DFT results

According to HSE06 hybrid DFT, Li3ScTi4Co2Ni3Ge5 (P1, #1) has a computed min. direct gap of 1.36 eV.
According to HSE06 hybrid DFT, PbNb2O6 (C2/c, #15) has a computed min. direct gap of 4.00 eV and a computed Eg^SOC of 3.93 eV.
At the HSE06 hybrid DFT level, Li4(O2)F2 (P63/mmc) shows a computed min. direct gap of 5.18 eV.
At the r2SCAN meta-GGA level, CdIn2GeN4 (I-4, #82) shows a computed min. direct gap of 0.27 eV.
At the HSE06 hybrid DFT level, HfZr2Ta2O11 (C2, #5) shows a computed min. direct gap of 5.02 eV.
At the r2SCANh level, NaLiMg(O2)2 (Imma) shows a computed min. direct gap of 3.15 eV, a crystallographic density Dx of 2.67 g/cm^3 and a formation energy with respect to competing phases of 322 meV atom⁻¹.
At the HSE06 hybrid DFT level, ordered CaSe0.5S0.5 (R-3m, #166) shows a computed min. direct gap of 3.97 eV.
According to HSE06 hybrid DFT, ordered MgSe0.5S0.5 (P-4m2, #115) has a computed min. direct gap of 3.83 eV.
According to HSE06 hybrid DFT, RbAuSnTe3 (Ibam) has a computed min. direct gap of 1.48 eV.
At the HSE06 hybrid DFT level, MgBe4Se5 (P21, #4) shows a computed min. direct gap of 4.45 eV and a computed Eg^SOC of 4.15 eV.
At the HSE06 hybrid DFT level, LuInS2 (R-3m, #166) shows a computed min. direct gap of 2.60 eV.
According to HSE06 hybrid DFT, Bi4MgS7 (P-3m1, #164) has a computed min. direct gap of 1.39 eV.
At the HSE06 hybrid DFT level, Lu2Mg2BeHfTi2O12 (I41/acd, #142) shows a computed min. direct gap of 4.37 eV.
According to HSE06 hybrid DFT, Si3O6I (R-3m) has a computed min. direct gap of 2.92 eV.
According to HSE06 hybrid DFT, Hf3Te2Se4 (P31m, #157) has a computed min. direct gap of 1.70 eV.
According to HSE06 hybrid DFT, Cs2TlSb3As4 (P212121, #19) has a computed min. direct gap of 1.17 eV.
According to HSE06 hybrid DFT, Bi2FeCrO6 (R3) has a computed min. direct gap of 2.65 eV. In the lab, Bi2FeCrO6 (alloy, R3c) shows a band gap of 2.7 eV (film, optical transmission).
According to HSE06 hybrid DFT, ordered K0.5Li5.5BP3O8 (Imm2, #44) has a computed min. direct gap of 1.18 eV.
According to HSE06 hybrid DFT, Rb2BaPdV2O8 (P-1) has a computed min. direct gap of 3.65 eV and a computed Eg^SOC of 3.46 eV.
At the r2SCAN meta-GGA level, ordered Ge0.25Si0.75 (Pna21, #33) shows a computed min. direct gap of 0.63 eV.
According to HSE06 hybrid DFT, pyrite-type ZnSe2 (Pa-3, #205) has a computed min. direct gap of 2.00 eV.
At the HSE06 hybrid DFT level, TiNF (P4/nmm) shows a computed min. direct gap of 2.24 eV.
At the HSE06 hybrid DFT level, LuMgCrO4 (Imma, #74) shows a computed min. direct gap of 4.69 eV and a computed Eg^SOC of 4.41 eV.
At the HSE06 hybrid DFT level, Al2S3 (Pna21, #33) shows a computed min. direct gap of 2.88 eV. As measured, Al2S3 (α, P61) has a band gap of 4.1 eV (300 K).
According to HSE06 hybrid DFT, Sr3Co(CN)3 (P63/m, #176) has a computed min. direct gap of 2.03 eV.
According to HSE06 hybrid DFT, Na2AlNbO5 (Cc, #9) has a computed min. direct gap of 4.28 eV.
At the HSE06 hybrid DFT level, Gd2AsO2 (Cmce, #64) shows a computed min. direct gap of 1.65 eV.
At the HSE06 hybrid DFT level, TlAg3S2 (P-3m1, #164) shows a computed min. direct gap of 2.21 eV.
At the HSE06 hybrid DFT level, La5Bi2Th3SbO8Te (P4mm, #99) shows a computed min. direct gap of 0.37 eV, a crystallographic density Dx of 8.30 g/cm^3 and a formation energy with respect to competing phases of 89 meV atom⁻¹.
At the HSE06 hybrid DFT level, Cd2InAsS2 (Cmc21, #36) shows a computed min. direct gap of 1.01 eV and a computed Eg^SOC of 0.98 eV.
According to HSE06 hybrid DFT, MgGeTeO6 (P312, #149) has a computed min. direct gap of 4.80 eV and a computed Eg^SOC of 4.71 eV.
According to HSE06 hybrid DFT, 3C-SiC (F-43m) has a computed min. direct gap of 5.72 eV. As measured, it has a smallest direct gap of 6.0 eV (3C, 298 K).